CuNbO3 (No. 167), uniaxial [11-20] strain of -2%
functional: SevenNet-l3i5 (machine-learned potential)
V/N: 11.4 Å³ per atom
expt.: unstrained CuNbO3 (C2/m): volume 13.54 Å³/atom (diffraction)

HfS4Ti (No. 119)
functional: GGA-PBE
V/N: 22.2 Å³ per atom

Hf2N2Zr (No. 166), -1.2% isotropic strain within the (10-10) plane
functional: GGA-PBE
calculated band-gap energy: 0.00 eV

Ge2Pd6Si (No. 174), biaxially strained by +1.5% in the (0001) plane, cell otherwise fixed
functional: BLYP
electronic density of states near the Fermi level (within about 0.2 eV): 0.225 states/eV per atom